LDA predicts that rock salt CsF has a volume per atom of 24.5 Å3/atom. Experiment gives CsF (Fm-3m) a volume of 27.11 Å³/atom (diffraction).
GGA-PBEsol predicts that Al1 Ga2 P3 in I-4m2, tetragonal (remark: doubtful) has an electron effective mass m* of 0.35 m_0.
r²SCAN predicts that Ag1 Rh2 Ru1 in P3m1, trigonal (fixed RuAgCu2 cell) has a calculated E_gap of 0.00 eV.
LDA predicts that hcp Li in P63/mmc has a density of states within about 0.4 eV of the Fermi energy of 0.470 states/eV per atom.
LDA predicts that PdCuSn2 in P-3m1 (remark: doubtful: it includes the strain energy of another functional's geometry) has an enthalpy of formation of -0.26 eV atom⁻¹.
MACE-MPA-0 (machine-learned potential) gives HfZr2N3 in I4/mmm a Voigt–Reuss–Hill shear modulus of 127.6 GPa, a Hill Young's modulus EH of 328.7 GPa, an elastic tensor component C11 of 422.9 GPa, an elastic tensor component C12 of 213.7 GPa, an elastic tensor component C13 of 143.7 GPa and an elastic tensor component C33 of 478.2 GPa.
PET-OMAD-S (machine-learned potential) predicts that delafossite CuInO2 has an elastic tensor component C44 of 13.15 GPa, a Poisson's ratio (Voigt–Reuss–Hill average) of 0.385, a longitudinal acoustic velocity (polycrystalline average) of 5.246 km s⁻¹, a speed of sound (shear waves, polycrystal) of 2.268 km s⁻¹ and a Debye temperature from elastic wave velocities of 319.2 K.
r²SCAN predicts that A15 Nb3Ga in Pm-3n, cubic has an enthalpy of formation of -0.24 eV atom⁻¹.
GGA-PBE predicts that Si1 Ta2 in I4/mcm, tetragonal ((110) plane strained biaxially by +2%) has a density of states within about 0.2 eV of the Fermi energy of 0.575 states/eV per atom, a strain energy per atom of 15.39 meV atom⁻¹ and an average in-plane normal stress (+ tensile, − compressive) of 7.407 GPa.
r²SCAN predicts that delta′-NbN in P63/mmc, hexagonal ((0001) plane strained biaxially by -1%) has a ρλ perpendicular to the c-axis of 30.28 10⁻¹⁶ Ω m², an out-of-plane (c-axis) ρλ product of 21.53 10⁻¹⁶ Ω m², a strain energy per atom of 5.118 meV atom⁻¹ and an average in-plane normal stress (+ tensile, − compressive) of -7.903 GPa.
HSE06@PBE predicts that cubic perovskite CsHgF3 has a calculated E_gap of 2.58 eV.
GGA-PBEsol predicts that Al2 Ga1 N4 Sc1 in R-3m, rhombohedral has a volume per atom of 9.3 Å3/atom.
GGA-PBEsol predicts that HfWTiC3 in P3m1 (on the lattice of HfWVC3) has an average nearest-neighbour interatomic distance of 2.162 Å and an avg. NN distance at the Ti site (6 neighbors) of 2.150 Å.
r²SCAN predicts that As2 Ca1 Zn2 in P-3m1, trigonal (at a pressure of 2 GPa) (remark: doubtful) has an electron effective mass m* of 0.20 m_0.
GGA-PBEsol predicts that beta-HgS in F-43m, cubic has a bulk modulus B of 60 GPa. As measured, HgS (cinnabar, P3121) has a bulk modulus of 19.4 GPa (powder, compressibility data).
PBE0 predicts that LiZnP in F-43m has a calculated E_gap of 2.64 eV. Experimentally, it has a band gap of 2.04 eV (optical measurement at room temperature).